At the r2SCAN meta-GGA level, NbIr (space group Pmma) shows a bulk modulus B of 272 GPa. In experiments on NbIr (CuAu type, P4/mmm), the bulk modulus is 301 GPa. According to r2SCAN+rVV10, SnGe4Te4Se (space group R3m) has a bulk modulus B of 38 GPa. According to r2SCAN meta-GGA, Zr4CN (space group I41md) has a bulk modulus B of 171 GPa. According to r2SCAN meta-GGA, chromium oxide (CrO2) (space group Pnma) has a bulk modulus B of 135 GPa. Experiment gives CrO2 (P42/mnm) a bulk modulus of 235 GPa (powder, high-pressure X-ray diffraction). At the r2SCAN+rVV10 level, iron titanium nitride (FeTi6N4) (space group Cmcm) shows a bulk modulus B of 248 GPa. At the r2SCAN meta-GGA level, europium terbium sulfide (EuTb2S4) (space group I-42d) shows a bulk modulus B of 72 GPa. According to r2SCAN meta-GGA, Nb5W3 (space group P4/mmm) has a bulk modulus B of 220 GPa. According to r2SCAN+rVV10, intermetallic HfMoTc (space group Cmcm) has a bulk modulus B of 223 GPa. At the r2SCAN meta-GGA level, magnesium iridium oxide (Mg3IrO6) (space group R-3) shows a bulk modulus B of 144 GPa. According to r2SCAN meta-GGA, NiAs-type FeSb (space group P63/mmc) has a bulk modulus B of 72 GPa. According to r2SCAN meta-GGA, hafnium aluminum carbide (HfAl4C4) (space group P-3m1) has a bulk modulus B of 188 GPa. According to r2SCAN meta-GGA, Ag2HgGeS4 (space group Pc) has a bulk modulus B of 57 GPa.